DFT results

[DFT-PBEsol] Zn₂Cd₄Se₃Te₃ [Cm]: average volume per atom = 29 Å³ per atom
[DFT (r2SCAN)] Pb₂MgSn₂Se₅ [R-3m]: average volume per atom = 27 Å³ per atom
[DFT (LDA)] Ti₃Pt₃Si₂Ge [P-6]: average volume per atom = 15 Å³ per atom
[r2SCAN+rVV10] Co₆NiTa₂Sn₂ [P3m1]: average volume per atom = 13 Å³ per atom
[hybrid DFT (HSE06)] ordered Cs₂AuAs₀.₅P₀.₅ [Amm2]: average volume per atom = 37 Å³ per atom
[DFT (r2SCAN)] lithium hexafluoroplumbate [P-31m]: average volume per atom = 11 Å³ per atom
[SevenNet-0 (machine-learned potential)] YAgSn [P6₃mc], +2.4% biaxial strain in the (0001) plane: average volume per atom = 25 Å³ per atom
[DFT (r2SCAN)] Ti₃V₂N₄ [C2/m], at 8 GPa: average volume per atom = 10 Å³ per atom
[DFT-PBEsol] Hf₂Ni₄ZnGa [P-3m1]: average volume per atom = 14 Å³ per atom
[MACE-MPA-0 (machine-learned potential)] MnFe₆Al₅ [Cmmm], -3% biaxial strain in the (001) plane: average volume per atom = 12 Å³ per atom
[hybrid DFT (HSE06)] magnesium pyrovanadate [P-1], -1.5% biaxial strain in the (001) plane: average volume per atom = 12 Å³ per atom; vs experiment: unstrained Mg2V2O7 (P-1): volume = 12.13 Å³/atom (diffraction)
[DFT-PBEsol] MgGa₂SiAs₄ [C2]: average volume per atom = 23 Å³ per atom
[SevenNet-l3i5 (machine-learned potential)] ordered Hg₀.₄Zn₀.₆Se₀.₈Te₀.₂ [R3m], at 2 GPa: average volume per atom = 27 Å³ per atom
[MACE-MPA-0 (machine-learned potential)] Co₂PdSi₂ [P4/mbm], -2.4% biaxial strain in the (100) plane: average volume per atom = 11 Å³ per atom
[hybrid DFT (HSE06)] IrRu₄Ag [P3m1]: average volume per atom = 14 Å³ per atom
[DFT-PBEsol] MnP-type tungsten phosphide: average volume per atom = 14 Å³ per atom; vs experiment: volume = 14.39 Å³/atom (diffraction)